Crystal & Symmetry & measured & Functional & Mean atomic volume [Å^3/atom] \\
\hline
ZrPd$_{2}$Au$_{2}$ & C2/m & - & r2SCAN meta-GGA & 16.9 \\
BiFeO$_{3}$ & Pm & BiFeO3 (R3c): volume 12.46 Å³/atom (298 K, diffraction) & r2SCAN+U & 13.6 \\
Ti$_{2}$Sn & I4/mmm & Ti2Sn (P63/mmc): volume 17.81 Å³/atom (diffraction) & r2SCAN meta-GGA & 18.4 \\
Sr$_{2}$Pd$_{3}$Sn$_{5}$ & Ibam & - & r2SCAN meta-GGA & 24.2 \\
ordered Hg$_{0.5}$Zn$_{0.5}$Se & Pmn2$_{1}$ & - & r2SCAN+rVV10 & 25.5 \\
Zr3Mn2 & C2/c & - & r2SCAN meta-GGA & 19.9 \\
Tm$_{2}$H$_{4}$S & R$\bar{3}$m & - & r2SCAN meta-GGA & 11.2 \\
Pd$_{7}$Ga$_{3}$ & C2/m & - & r2SCAN meta-GGA & 14.7 \\